Simulation summary

Au5AgSb (P4/mmm) by PET-OMat-S (machine-learned potential) → volume 20 Å^3/atom
Sn$_{2}$VTi$_{5}$O$_{2}$ (Amm2, no. 38) by PET-OMat-S (machine-learned potential) (remark: doubtful: it relaxed to a cell whose proportions differ from the given one's by over 8%) → volume 15 Å^3/atom
InAu$_{3}$Sb$_{2}$ (Cmcm, no. 63), -1% [100] uniaxial strain by N12 → volume 23 Å^3/atom
Cu$_{2}$CoO$_{3}$ (Cmmm, no. 65) by PBEsol (remark: not the ground state) → volume 10 Å^3/atom; vs experiment: Cu2CoO3 (Pmmn): volume 9.98 Å³/atom (diffraction)
D022 InPd$_{3}$ by HSE06 → volume 16 Å^3/atom
FeB-type TiB, +1.5% [100] uniaxial strain by r²SCAN → volume 11 Å^3/atom; vs experiment: unstrained TiB (Pnma): volume 10.67 Å³/atom (diffraction)
Al2Se3 (Pna21) by PET-MAD-S 1.6 (machine-learned potential) → volume 22 Å^3/atom; vs experiment: Al2Se3 (Cc): volume 24.63 Å³/atom (diffraction)
LiIn₂AsS₂ (I4̄m2, No. 119) by r²SCAN → volume 25 Å^3/atom
Sn$_{2}$ZnLu (P4/nmm, no. 129) by PET-OMAD-S (machine-learned potential) → volume 22 Å^3/atom
Hg$_{3}$CdS$_{4}$ (P$\bar{4}$3m, no. 215), biaxial ε$_{∥}$ = -1.5%, (110) plane by TM → volume 25 Å^3/atom
La6Sn3O2 (I4/mmm), +2.4% biaxial strain in the (001) plane by PBEsol → volume 29 Å^3/atom
LuScRh2Te2 (P-4m2) by SCAN+rVV10 → volume 21 Å^3/atom
GaPdCr$_{6}$ (Pm$\bar{3}$, no. 200) by r²SCAN → volume 12 Å^3/atom
C$_{22}$H$_{14}$N$_{2}$ (P2$_{1}$/c, no. 14), 4.5 GPa by r2SCAN+D3(BJ) → volume 8 Å^3/atom; vs experiment: C22H14N2 (P21/c) at ambient pressure: volume 9.59 Å³/atom (293 K, diffraction)
Cd$_{4}$OS$_{3}$ (Pmn2$_{1}$, no. 31), +3% [100] uniaxial strain by HSE06 → volume 23 Å^3/atom
MoCu$_{2}$O$_{4}$ (C2/c, no. 15) by PBEsol → volume 14 Å^3/atom
Bi$_{2}$Cd (P$\bar{3}$m1, no. 164) by mBEEF → volume 31 Å^3/atom
InAg$_{4}$Sc$_{5}$ (P4/mmm, no. 123) by vdW-DF3-opt1 → volume 20 Å^3/atom
MgCdSTe (I$\bar{4}$m2, no. 119) by PBEsol → volume 23 Å^3/atom
CoFeSi (Pnma, no. 62) by MACE-MPA-0 (machine-learned potential) → volume 11 Å^3/atom
Zr$_{3}$Hf$_{3}$Y$_{4}$O$_{18}$ (Cm, no. 8), 7.5 GPa by PBEsol → volume 13 Å^3/atom
InCuO (P21/m), at 3 GPa by r²SCAN → volume 16 Å^3/atom
YSb$_{2}$O$_{4}$Cl (P4/mmm, no. 123) by BLYP+U → volume 17 Å^3/atom
Pt$_{2}$CoFe$_{3}$ (P2/m, no. 10), biaxial ε$_{∥}$ = -3.6%, (010) plane by PBEsol → volume 12 Å^3/atom
GaAg$_{2}$NiLa$_{4}$ (R$\bar{3}$m, no. 166) by r²SCAN → volume 26 Å^3/atom
Ni$_{5}$PtFeMn (Amm2, no. 38) by HSEsol → volume 12 Å^3/atom
TaBiBa$_{2}$O$_{6}$ (R$\bar{3}$, no. 148) by r²SCAN → volume 16 Å^3/atom
RhV$_{4}$Nb (F$\bar{4}$3m, no. 216), +1.5% [001] uniaxial strain by PBEsol → volume 14 Å^3/atom
PtSnTi$_{2}$S$_{8}$ (P2/m, no. 10) by r2SCAN+D3(BJ) → volume 20 Å^3/atom
PbHgSTe (R3m, no. 160) by HSE06 → volume 35 Å^3/atom
Au$_{3}$Cu$_{2}$La$_{2}$ (C2/m, no. 12) by LDA → volume 19 Å^3/atom
Zn$_{2}$Ir$_{2}$TiScMg$_{2}$ (P$\bar{4}$m2, no. 115) by PBEsol → volume 16 Å^3/atom